Q: What does DFT-r2SCAN give for the (103) surface of ZnAu2SiTe4 (I-4)?
A: The surface energy is 0.2 J/m2.

Q: What does DFT-r2SCAN give for Cs₃Ag (Cmcm) (no spin)?
A: The density is 2.45 g/cm³, the cohesive energy is 1.19 eV/atom and the states at Fermi level is 0.646 per eV per atom.

Task: estimate the DFT-r2SCAN result for the Ba₃IrN₃ (202̄1) surface (P6₃/m).
Answer: surface energy 0.6 J/m2

Q: What does DFT-PBEsol give for TiRuSi (P6̄2m)?
A: The bulk modulus is 216 GPa.

Q: What does DFT-HSE06 give for Sr₃Cr₂O₅ (Immm) (temperature: 300)?
A: The share of the heat-carrying phonons' scattering that is by four-phonon collisions at 300 K by the Boltzmann equation in HSE06 is 6.1 % and the free path beyond which half of the heat is carried at 300 K by the Boltzmann equation in HSE06 is 25.1 nm.

Task: estimate the Boltzmann equation in r²SCAN+rVV10 result for Te₂Se (C2) (temperature: 300).
Answer: mean lattice thermal conductivity at 300 K by the Boltzmann equation in r2SCAN 1.81 W/(m K), lattice thermal conductivity in its worst direction at 300 K by the Boltzmann equation in r2SCAN 1.02 W/(m K), ratio of the best direction's lattice thermal conductivity to the worst's at 300 K by the Boltzmann equation in r2SCAN 2.82, mean width of the phonons, as a share of their frequency, at 300 K by the Boltzmann equation in r2SCAN 2.19 % and share of the lattice thermal conductivity that is tunnelling between modes at 300 K by the Boltzmann equation in r2SCAN 2.06 %

Task: estimate the DFT-HSE06 result for Ta₂O₃Br₃ (P4/mmm).
Answer: calculated band gap 1.7 eV

Q: What does r²SCAN+rVV10 give for SnBi₃Sb₆ (P1)?
A: The net magnetic moment is 0.0 μB/atom.

Task: estimate the HSE06, of the electrons alone, at long wavelengths result for Sr3V2O8 (R-3m).
Answer: birefringence 0.018 and refractive index 1.847

Task: estimate the DFT-r2SCAN result for Ba2Zr7O16 (R-3).
Answer: calculated band gap 4.3 eV

Task: estimate the r²SCAN+rVV10 result for the Pb₃Bi₂Te₆ (201̄) surface (C2/m).
Answer: surface energy 0.4 J/m2

Q: What does r²SCAN+rVV10 give for chalcopyrite magnesium silicon diphosphide (temperature: 300)?
A: The lattice thermal conductivity in its best direction at 300 K by the Boltzmann equation in r2SCAN is 25.90 W/(m K), the mean lattice thermal conductivity with one isotope of each element at 300 K by the Boltzmann equation in r2SCAN is 26.12 W/(m K), the share of the heat-carrying phonons' scattering that is by four-phonon collisions at 300 K by the Boltzmann equation in r2SCAN is 6.9 %, the free path beyond which half of the heat is carried at 300 K by the Boltzmann equation in r2SCAN is 183.5 nm, the lattice thermal conductivity along a at 300 K by the Boltzmann equation in r2SCAN is 25.90 W/(m K) and the lattice thermal conductivity along b at 300 K by the Boltzmann equation in r2SCAN is 25.90 W/(m K).

Task: estimate the strained cells' levels (r²SCAN, without spin-orbit coupling) result for TlAlO₃ (Pnma) (temperature: 300, bands: hse06, carriers: electrons, doping: 19).
Answer: electrons' deformation potential 3.6 eV

Q: What does a thermal average over PBEsol's bands (fitted to HSE06's) give for boron nitride (P6̄m2) (carriers: holes)?
A: The holes' conductivity mass on HSE06's bands is 1.609 mₑ.

Task: estimate the DFT-HSE06 result for dilithium peroxide (P6̄m2).
Answer: calculated band gap 3.9 eV
Measurements on Li2O2 (P63/mmc) find an optical gap of 3.0 eV (powder, 295 K, UV/Vis diffuse reflectance).

Q: What does DFT-r2SCAN give for the Mg₂Hg (112̄0) surface (P6₂22)?
A: The work function is 3.9 eV.

Q: What does DFT-r2SCAN give for chalcopyrite copper indium ditelluride?
A: The net magnetic moment is 0.0 μB/atom.

Q: What does r²SCAN+rVV10 give for K2Cu3Se3 (C2/m)?
A: The shear modulus is 13 GPa and the Young's modulus is 34 GPa.

Task: estimate the G₀W₀@r²SCAN, with spin-orbit coupling where it matters, averaged at 300 K, over all directions result for TlYTe4 (P4/nbm) (start: r²SCAN, carriers: electrons).
Answer: mean electron mass by G0W0 0.33 mₑ

Task: estimate the DFT-r2SCAN result for TaIrSi (Pnma).
Answer: calculated band gap 0.0 eV

Task: estimate the r²SCAN+rVV10 result for the HgIn₂Te₄ (100) surface (P4̄2c).
Answer: surface energy 0.4 J/m2

Task: estimate the r²SCAN+rVV10 result for Tm3S4 (Pmmm).
Answer: density 6.71 g/cm³, energy above competing phases 43 meV/atom and states at Fermi level 0.23 per eV per atom

Q: What does Boltzmann transport at a constant relaxation time (r²SCAN's bands fitted to HSE06's, with spin-orbit coupling) give for Li2LaScCd2Sb4 (P-3m1) (temperature: 300, bands: hse06, doping: 20)?
A: The Seebeck coefficient with 10²⁰ electrons per cm³ at 300 K from the bands alone is -175 μV/K, the conductivity mass with 10²⁰ electrons per cm³ at 300 K is 0.41 mₑ, the complexity factor with 10²⁰ electrons per cm³ at 300 K is 8.1, the peak power factor with electrons at 300 K for 10 fs is 21.2 μW/(cm K²), the peak power factor with electrons at 300 K for 10 fs along the best axis is 30.8 μW/(cm K²) and the ratio of the best axis's peak power factor with electrons at 300 K to the worst axis's at that doping is 14.7.

Task: estimate the DFT-r2SCAN result for the (210) surface of rutile NbO2 (P42/mnm).
Answer: surface energy 1.2 J/m2

Task: estimate the DD-r²SCANH with spin-orbit coupling result for LaCuO2 (Pnma).
Answer: calculated band gap 3.8 eV

Q: What does Boltzmann equation in PET-MAD, on a structure that the potential relaxed and DFT didn't give for NaMgAs (P4/nmm) (temperature: 300)?
A: The share of the lattice thermal conductivity that is tunnelling between modes at 300 K by the Boltzmann equation in a learned potential is 6.02 %, the share of the heat-carrying phonons' scattering that is by four-phonon collisions at 300 K by the Boltzmann equation in a learned potential is 18.3 %, the free path beyond which half of the heat is carried at 300 K by the Boltzmann equation in a learned potential is 10.3 nm, the lattice thermal conductivity along a at 300 K by the Boltzmann equation in a learned potential is 2.87 W/(m K), the lattice thermal conductivity along b at 300 K by the Boltzmann equation in a learned potential is 2.87 W/(m K) and the lattice thermal conductivity along c at 300 K by the Boltzmann equation in a learned potential is 1.40 W/(m K).

Task: estimate the r²SCAN+rVV10 result for CuAsTe (C2/c) (temperature: 300).
Answer: lattice thermal conductivity along c at 300 K by the Boltzmann equation in r2SCAN 1.15 W/(m K)

Q: What does r²SCAN+U give for LiFe₂F₇ (P2₁/c)?
A: The formation energy is -2.7 eV/atom.

Task: estimate the DFT-r2SCAN result for CoBe₄Al (P6̄m2) (spin-orbit: if heavy).
Answer: resistivity at 300 K of a square wire 8 nm wide in r2SCAN, with any correction for spin-orbit coupling 74.5 μΩ cm

Task: estimate the DFT-r2SCAN result for Sr₂Ca₂Dy₂NiAl₂O₁₁ (C2/m).
Answer: scattering efficiency of the strongest Raman line above 50 cm⁻¹ 28.4 10⁻⁹ per cm and steradian, scattering efficiency of all the Raman lines above 50 cm⁻¹, longitudinal ones aside 168.3 10⁻⁹ per cm and steradian, share of the strongest Raman line in the spectrum's area 17 % and highest vibration at Γ, without the longitudinal shift 865 cm⁻¹

Q: What does r²SCAN+rVV10 give for Ga3Hf4N4Cl4 (P-1)?
A: The volume is 18 Å³/atom.

Task: estimate the r²SCAN+rVV10 result for MgCoGa2 (I4/mmm).
Answer: volume 14 Å³/atom